With r2SCAN+D4, we obtain for Cs6OTeS [P3m1] (remark: doubtful: the cell and its end members may not have kept one structure) a ΔE_mix vs. P-3m1 Cs6OTe2 and P-3m1 Cs6OS2 of 13.18 meV/atom.

With PBEsol, we obtain for monoclinic SnHfGe2O8 [Cm, No. 8] a hole effective mass (harmonic mean over directions) of 5.892 m₀, an arithmetic mean of the Voigt and Reuss shear moduli of 62.37 GPa, a polycrystalline Young's modulus (Hill) of 167.4 GPa, a VRH Poisson's ratio of 0.342 and a polycrystalline longitudinal elastic wave velocity vl of 6.323 km s⁻¹.

Calculations on Mg2CdSe2Te [Cmc21] (-2% uniaxial strain along [100]) with PBEsol yield a frequency of the lowest Γ-point optical mode (negative values denote imaginary frequencies) of 36.58 1/cm, a relative permittivity εr (electronic contribution, averaged over directions) of 5.868 and an orientationally averaged refractive index in the long-wavelength limit of 2.422.

Calculations on cubic Zn3MgO4 [P-43m, No. 215] (-1.5% strain applied along the [001] axis) with mTASK yield a theoretical E_gap of 2.8 eV. In experiments on Mg0.25Zn0.75O (alloy, wurtzite, P63mc), the band gap is 3.8 eV (film, 300 K, optical absorption).

With PBEsol, we obtain for monoclinic Ag3Sb11 [Cm, No. 8] an electron effective mass of 0.28 m₀.

With DD-r2SCANH, we obtain for monoclinic SrN3Cl [P21/m, No. 11] a theoretical E_gap of 7.2 eV.

With PBEsol+SOC, we obtain for trigonal HfSc2N3 [P-3m1, No. 164] (remark: doubtful: it includes the strain energy of another functional's geometry) a formation enthalpy of -2.1 eV per atom.

With rev-vdW-DF2, we obtain for rhombohedral Ca3BaSi8 [R32, No. 155] (remark: doubtful: it includes the strain energy of another functional's geometry) a formation enthalpy of -0.4 eV per atom.

With r2SCAN, we obtain for hexagonal CdZn3S4 [P63mc, No. 186] an average volume per atom of 21 A^3/atom.

Calculations on trigonal Mn3Hg3Se4Te2 [P3m1, No. 156] with MACE-MPA-0 (machine-learned potential) (remark: not the ground state; without LO-TO splitting) yield a highest phonon wavenumber at q = 0 (without LO–TO splitting) of 211 1/cm.

With MACE-MPA-0+D3(BJ) (machine-learned potential), we obtain for MgTiO3 [Cmcm] (remark: without LO-TO splitting) a highest phonon wavenumber at q = 0 (without LO–TO splitting) of 729 1/cm. In experiments on MgTiO3 (R-3), the highest zone-centre phonon is 714 cm⁻¹ (powder, 293 K, Raman spectroscopy).

Calculations on BaSrFe2O6 [Fm-3m] with PBEsol+SOC yield a theoretical E_gap of 0.0 eV.

With PBEsol, we obtain for tetragonal PtCu [P4/mmm, No. 123] (remark: without LO-TO splitting) a highest phonon wavenumber at q = 0 (without LO–TO splitting) of 240 1/cm.

Calculations on ScTiCo4 [F-43m] (on the lattice of ScHfCo4) with r2SCAN (remark: doubtful: two programs disagree under PBEsol) yield a Drude plasma energy ħω_p averaged over directions of 3.763 eV and a direction-averaged ρλ of 11.03 10⁻¹⁶ Ω m².

Calculations on tetragonal Ga3Sc2La [P4/mmm, No. 123] with PBEsol yield an average volume per atom of 20 A^3/atom.

Calculations on monoclinic Ca4O4BrCl3 [Cm, No. 8] with MACE-MPA-0+D3(BJ) (machine-learned potential) yield an average volume per atom of 20 A^3/atom.

Calculations on monoclinic Sc2SiGeO7 [Cm, No. 8] (-1.5% (001) biaxial strain) with PBEsol yield an average volume per atom of 12 A^3/atom.

With r2SCAN+D3(BJ), we obtain for tetragonal Na2RbCsSe2 [P4mm, No. 99] a frequency of the lowest Γ-point optical mode (negative values denote imaginary frequencies) of 55.98 1/cm, a relative permittivity εr (electronic contribution, averaged over directions) of 3.676, an orientationally averaged refractive index in the long-wavelength limit of 1.917 and a birefringence Δn (ne − no) of -0.003.

Calculations on monoclinic VCa2O3 [C2/m, No. 12] with TASK yield a net spin moment of 0.0 μB per atom.

Calculations on trigonal ZrHf2S3Se3 [P3m1, No. 156] with rVV10 (remark: without LO-TO splitting) yield a highest phonon wavenumber at q = 0 (without LO–TO splitting) of 310 1/cm.

With PET-MAD-S 1.6 (machine-learned potential), we obtain for Y2ScInN4 [P4mm] (remark: without LO-TO splitting) a highest phonon wavenumber at q = 0 (without LO–TO splitting) of 617 1/cm.

With optB88-vdW, we obtain for rhombohedral Zn4SSeTe2 [R3m, No. 160] (remark: doubtful: it includes the strain energy of another functional's geometry) a formation enthalpy of -0.6 eV per atom.

With AM05, we obtain for MnCoPtAu [Pmmm] (remark: not the ground state) a theoretical E_gap of 0.0 eV.

With HISS, we obtain for tetragonal InCuBaSi2 [I-4m2, No. 119] (in the BaCuAlSi2 lattice) (remark: without LO-TO splitting) a highest phonon wavenumber at q = 0 (without LO–TO splitting) of 460 1/cm.